When YFI2 [P63/mmc] is calculated with LDA, the theoretical VBM–CBM gap is 2.44 eV.
When hexagonal WSi2 [P6222] (uniaxial strain ε = +0.8% along [11-20]) is calculated with PET-MAD-S 1.6 (machine-learned potential), the E_strain is 1.053 meV atom⁻¹ and the uniaxial stress σ (positive in tension) is 3.107 GPa.
When SnSi3Ge6 [Cm] (at 4 GPa) is calculated with HSE06 (remark: without LO-TO splitting), the ω_max(Γ) is 429 cm-1.
When Mg2Sc2Ni [I4/mmm] ((001) biaxial strain, ε = -2%) is calculated with r2SCAN, the N(E) within ~0.2 eV of E_F is 0.519 states/eV per atom and the average in-plane normal stress (+ tensile, − compressive) is -1.084 GPa.
We ran HSE06 on TiV2Sb [P42/mmc] and found that its theoretical VBM–CBM gap is 0.00 eV.
We ran r2SCAN+D3(BJ)-ATM on Ba3Sc2Cu2O5S2 [I4/mmm] (uniaxial strain ε = -2.25% along [001]) and found that its static dielectric constant ε_0 is 20.8.
When Al3InNP3 [Cm] is calculated with PET-OMat-S (machine-learned potential), the Γ-point frequency of the computational cell's topmost phonon branch is 662.9 cm-1 and the mixing energy relative to In4NP3 and Al4NP3 in the Cm structure is -31.21 meV atom⁻¹.
When HfZr2GeO8 [P-42m] is calculated with r2SCAN, the static dielectric constant ε_0 is 20.2.
We ran MACE-MPA-0 (machine-learned potential) on Rb2VMnF6 [Fm-3m] (remark: without LO-TO splitting) and found that its ω_max(Γ) is 428 cm-1.
When Hf2Zr2N3 [I4/mmm] is calculated with r2SCAN, the heat of formation is -1.67 eV/atom.
When Pd5Sn7 [I4mm] is calculated with r2SCAN+SOC (remark: doubtful: it includes the strain energy of another functional's geometry), the heat of formation is -0.37 eV/atom.
When Mg4S2SeTe [C2/m] is calculated with r2SCAN, the average nearest-neighbor distance at the 6-coordinate Mg site is 2.738 Å.
When ordered Ga0.4Al0.6N [I4/mmm] (under 2 GPa pressure) is calculated with PET-OMAD-S (machine-learned potential), the atomic volume is 8.7 A^3/atom.
We ran LDA on delta′-NbN and found that its N(E) within ~0.4 eV of E_F is 0.224 states/eV per atom.
When ordered Ge0.25Si0.75 [P-6m2] ((0001) biaxial strain, ε = -2%) is calculated with Tersoff (force field), the atomic volume is 20.0 A^3/atom.
When gamma-Mg2GeO4 (under 9 GPa pressure) is calculated with PET-OMat-S (machine-learned potential), the atomic volume is 9.9 A^3/atom. As measured, Mg2GeO4 (Fd-3m) at ambient pressure has a volume of 10.01 Å³/atom (diffraction).
We ran PBEsol on ScAuZnAl [F-43m] and found that its lowest Γ-point phonon frequency excluding acoustic modes (imaginary reported as negative) is 107.4 cm-1.
We ran PET-MAD-S 1.6 (machine-learned potential) on cubic antiperovskite Ca3SnO and found that its Γ-point frequency of the computational cell's topmost phonon branch is 353.0 cm-1.
When GaAl2PAs2 [P3m1] (under 1 GPa pressure) is calculated with PET-OMAD-S (machine-learned potential), the Tr(κ_L)/3 at room temperature is 28.43 W/(m K), the lattice thermal conductivity κ_⊥ (normal to c) at room temperature is 32.09 W/(m K), the lattice thermal conductivity parallel to c (300 K) is 21.10 W/(m K) and the average lattice thermal conductivity of the isotopically pure crystal at room temperature is 28.68 W/(m K).
We ran CAM-B3LYP+SOC on Ga2NAs [P-4m2] and found that its theoretical E_g (direct) is 3.103 eV.
We ran AM05 on MgNiO2 [Pmmm] (uniaxial strain ε = -1.5% along [001]) and found that its magnetic moment per atom is 0.00 μB/atom.
When Zr2Pt3Al [R-3m] is calculated with AM05, the atomic volume is 16.7 A^3/atom.
We ran PBEsol+DMFT on CrS2 [Pa-3] and found that its largest screened d-shell local moment in the paramagnetic phase is 2.698 μB and its max. d-shell μ_inst is 3.052 μB.
When NbVF6 [I4/mmm] (uniaxial strain ε = +0.5% along [110]) is calculated with PBEsol, the magnetic moment per atom is 0.00 μB/atom.